First-principles data

CuInSnO4 in Pmc21, at 2.5 GPa
functional: GGA-PBEsol
electronic DOS in a window of about ±0.4 eV centered on the Fermi energy: 0.193 states/eV per atom

trigonal Nb3MoS7Se in P3m1
functional: LDA (VWN)
remark: doubtful
electronic DOS in a window of about ±0.4 eV centered on the Fermi energy: 0.539 states/eV per atom

cubic VWFe21C6 in F-43m
functional: GGA-PBE
ΔEf: -0.01 eV/atom

orthorhombic Zn3Ge3P4Cl4 in Imm2
functional: SevenNet-0 (machine-learned potential)
remark: doubtful: it relaxed to a cell whose proportions differ from the given one's by over 8%
ΔEf: -0.38 eV/atom

hexagonal SrAu2 in P6/mmm, -1.5% biaxial strain in the (0001) plane
functional: PW91
V/N: 25.8 A^3/atom
measured: unstrained SrAu2 (Imma): volume 24.15 Å³/atom (diffraction)

WC in Cmcm, -3.6% uniaxial strain along [100], other dimensions held
functional: SevenNet-l3i5 (machine-learned potential)
energy relative to the unstrained structure: 27.28 meV atom⁻¹
uniaxial stress σ (positive in tension): -24.07 GPa

tetragonal Ti2CuNiAl8 in P4/mmm
functional: SevenNet-l3i5 (machine-learned potential)
V/N: 17.8 A^3/atom

monoclinic NiCd2Al in Pm
functional: MACE-MPA-0 (machine-learned potential)
ΔEf: -0.06 eV/atom